Ga₂PAs (Cm, monoclinic), on the lattice of In2PAs by PBE (remark: doubtful) -> polycrystalline shear modulus in the Voigt-Reuss-Hill approximation 28.97 GPa, E_Hill 55.92 GPa, Poisson's ratio from the Hill-averaged bulk and shear moduli -0.035, longitudinal sound speed in the polycrystalline material 3.924 km s⁻¹, transverse acoustic velocity v_T in polycrystalline form 2.821 km s⁻¹, Debye characteristic temperature from elastic data 299.2 K
GeO₂ (C222₁, orthorhombic), +1% biaxial strain in the (001) plane by PBE (remark: doubtful) -> hole effective mass (harmonic mean over directions) 3.729 m₀
Mg₃CuO₄ (Pm-3m, cubic) by r²SCAN -> Poisson's ratio from the Hill-averaged bulk and shear moduli 0.235, longitudinal sound speed in the polycrystalline material 8.609 km s⁻¹, transverse acoustic velocity v_T in polycrystalline form 5.064 km s⁻¹, Debye characteristic temperature from elastic data 797.3 K
GeSc2Te4 (R-3m) by HSE06 -> calculated E_gap 1.3 eV
L12 Fe3Ga (Pm-3m), +1.5% biaxial strain in the (001) plane by PBEsol -> total magnetic moment per atom 1.7 μ_B/atom
Ti₂V₂Si₃Pd (Pmmm, orthorhombic), on the lattice of Ti2V2Si3Ge by r²SCAN -> near-Fermi-level density of states (DOS, window half-width ≈ 0.2 eV) 0.631 states/eV per atom
GeSi₃ (P-4m2, tetragonal), +1.5% biaxial strain in the (100) plane by PBEsol (remark: without LO-TO splitting) -> ω_max(Γ) 478 cm^-1; vs experiment: Si0.75Ge0.25 (diamond-type random alloy, Fd-3m): highest zone-centre phonon = 502 cm⁻¹ (film, 300 K, Raman scattering)
GaVCGe (P3m1) by PET-OMat-S (machine-learned potential) -> elastic constant C44 26.98 GPa, Poisson's ratio from the Hill-averaged bulk and shear moduli 0.385, longitudinal sound speed in the polycrystalline material 4.896 km s⁻¹, transverse acoustic velocity v_T in polycrystalline form 2.116 km s⁻¹, Debye characteristic temperature from elastic data 284.5 K
HfWO5 (I4mm) by SevenNet-0+D3(BJ) (machine-learned potential) -> mean atomic volume 20 Å³/atom
Ta₃NbO₁₀ (Pm, monoclinic) by LDA -> calculated E_gap 2.9 eV
TiSi₂O₆ (C2, monoclinic) by LDA+U -> hole effective mass (harmonic mean over directions) 2.634 m₀
zinc blende CdSe (F-43m, cubic) by PBE0 -> calculated E_gap 1.8 eV; vs experiment: band gap = 1.7 eV (zincblende, 300 K)
B₆N₅P (Cm, monoclinic) by r2SCAN+D3(BJ)-ATM -> mean atomic volume 7 Å³/atom
corundum-type In₂O₃ by PBE -> CBM effective mass 0.15 m₀; vs experiment: In2O3 (Ia-3): electron mass = 0.3 m_e (density-of-states)
LaYCu₂Sb₄ (P4mm, tetragonal), -1.2% biaxial strain in the (110) plane by PBEsol -> near-Fermi-level density of states (DOS, window half-width ≈ 0.2 eV) 0.311 states/eV per atom, direction-averaged in-plane stress σ_ip (positive for tension) -1.962 GPa
Mo3P (I-42m) by PBEsol -> mean atomic volume 14 Å³/atom; vs experiment: volume = 14.46 Å³/atom (173 K, diffraction)